Calculations on Zr$_{2}$Ti$_{2}$Au (Cmmm) with r2SCAN+SOC (remark: doubtful: it includes the strain energy of another functional's geometry) yield an E$_{form}$ of -0.19 eV/atom.

Calculations on Ti6Cd2P (P-62m) with rSCAN yield a near-Fermi-level density of states (DOS, window half-width ≈ 0.2 eV) of 1.275 states/eV per atom.

With PBEsol+SOC, we obtain for Ir3Co (C2/m) (spins parallel) a maximum local spin moment of 1.095 μB and a largest orbital moment magnitude on any atom of 0.038 μB.

With r2SCAN+SOC, we obtain for Pd$_{4}$AuCuSn$_{2}$ (Pmmm) a calculated band gap of 0.00 eV.

Calculations on USn (Pm$\bar{3}$m) with HSE06 yield a magnetic moment of 1.78 μB/atom.

With HSEsol, we obtain for TiAl$_{3}$N$_{4}$ (Pm$\bar{3}$m) (constrained to the Al$_{3}$InN$_{4}$ lattice) a calculated band gap of 0.00 eV.

With r2SCAN, we obtain for TaMoIr$_{6}$ (P$\bar{6}$m2) a near-Fermi-level density of states (DOS, window half-width ≈ 0.2 eV) of 0.462 states/eV per atom.

Calculations on Mn2Cu9Sb (P4/mmm) (on the lattice of Mn2Ni9Sb) with PBEsol yield a magnetic moment of 0.65 μB/atom.

With r2SCAN, we obtain for TiMo$_{3}$Si$_{8}$ (Pm) a near-Fermi-level density of states (DOS, window half-width ≈ 0.4 eV) of 0.322 states/eV per atom.

Calculations on NiAg2Cu4 (R3m) with EAM (force field) yield a B$_{0}$ of 117 GPa.

With HSE12s, we obtain for C$_{3}$H$_{9}$ClSi (P2$_{1}$/m) a calculated lowest direct bandgap of 7.322 eV.

Calculations on ordered CuScSeTe$_{0.5}$S$_{0.5}$ (P1) (constrained to the Cu$_{2}$Al$_{2}$Se$_{2}$TeS lattice) with PBEsol (remark: doubtful) yield a CBM effective mass of 1.31 m_e.

With rVV10, we obtain for Ti$_{2}$ZrSe$_{2}$Te$_{4}$ (P3m1) ((0001) biaxial strain, ε = +0.8%) a volume per atom of 28.4 Å³ per atom.

Calculations on CuAl8 (I4/mmm) (+2% biaxial strain in the (001) plane) with MACE-MPA-0 (machine-learned potential) yield an energy relative to the unstrained structure of 4.152 meV atom⁻¹ and a direction-averaged in-plane stress σ$_{ip}$ (positive for tension) of 2.049 GPa.

With PBEsol, we obtain for UFeSn (P$\bar{6}$2m) (remark: doubtful) a calculated band gap of 0.00 eV.

Calculations on FeCo2Pt5Ni2 (P2/m) with r2SCAN yield a minimum optical phonon frequency ω$_{min}$ at the Γ point (imaginary modes negative) of 47.10 1/cm.

With PBEsol+D3(BJ)+SOC, we obtain for iridium monoboride (Cmcm) ((010) plane strained biaxially by +3%, remaining dimensions unchanged) a near-Fermi-level density of states (DOS, window half-width ≈ 0.2 eV) of 0.117 states/eV per atom, an energy relative to the unstrained structure of 36.30 meV atom⁻¹ and a direction-averaged in-plane stress σ$_{ip}$ (positive for tension) of 17.04 GPa.

With PBEsol, we obtain for Mg2AlVO6 (R3) an E$_{form}$ of -2.76 eV/atom.

With r2SCAN, we obtain for δ-tantalum nitride (Fm$\bar{3}$m) (pressurized to 2.5 GPa) a volume per atom of 10.5 Å³ per atom. In experiments on TaN (P6/mmm) at ambient pressure, the volume is 11.28 Å³/atom (diffraction).

With LDA, we obtain for BaCdAg$_{2}$Te$_{2}$F$_{2}$ (P4mm) a near-Fermi-level density of states (DOS, window half-width ≈ 0.2 eV) of 0.202 states/eV per atom.

Calculations on Ta$_{5}$Mo (Cmmm) (pressurized to 16 GPa) with HSE06 yield a near-Fermi-level density of states (DOS, window half-width ≈ 0.2 eV) of 0.795 states/eV per atom.

Calculations on ordered BeGe$_{0.5}$Si$_{0.5}$As$_{2}$ (I$\bar{4}$) with HSE06 yield a calculated band gap of 1.29 eV.

Calculations on ordered GaI$_{0.5}$Br$_{0.5}$ (C2/m) with rev-vdW-DF2 yield a CBM effective mass of 0.11 m_e.

Calculations on Ba3TaS6 (C2/m) with PBEsol yield an E$_{form}$ of -1.51 eV/atom.

With HSE06+D3, we obtain for iodine trichloride (P$\bar{1}$) (pressurized to 1 GPa) a calculated band gap of 2.75 eV.

Calculations on Ru$_{3}$Co$_{2}$Si$_{5}$ (R$\bar{3}$m) with r2SCAN yield an a-axis lattice constant of 4.051 Å, a lattice parameter c of 24.96 Å, a crystal density of 7.882 g/cc and a mean nearest-neighbour (NN) spacing of 2.467 Å.

Calculations on copper indium diselenide (R$\bar{3}$m) ((0001) biaxial strain, ε = -1.5%) with MACE-MPA-0 (machine-learned potential) yield a volume per atom of 20.4 Å³ per atom. In experiments on unstrained CuInSe2 (I-42d), the volume is 24.26 Å³/atom (diffraction).

With LDA, we obtain for Rb$_{2}$TcF$_{6}$ (P$\bar{3}$m1) (remark: doubtful: the average over energy may be far from the value at the Fermi level itself, and can even change the other way) a near-Fermi-level density of states (DOS, window half-width ≈ 0.2 eV) of 1.769 states/eV per atom.

Calculations on Cu$_{2}$CdGeSe$_{2}$Te$_{2}$ (Fmm2) (-0.8% uniaxial deformation along [100]) with HSE06 (remark: doubtful) yield a calculated band gap of 0.60 eV.

With LAK, we obtain for CuPt$_{2}$CoAl$_{4}$ (Cmmm) a near-Fermi-level density of states (DOS, window half-width ≈ 0.2 eV) of 0.375 states/eV per atom.

Calculations on Pb7SnSe8 (Fm-3m) with rSCAN yield an E$_{form}$ of -0.65 eV/atom.

Calculations on C$_{8}$H$_{26}$Al$_{2}$N$_{4}$ (P$\bar{1}$) (pressurized to 4.5 GPa) with rVV10 yield a CBM effective mass of 1.42 m_e.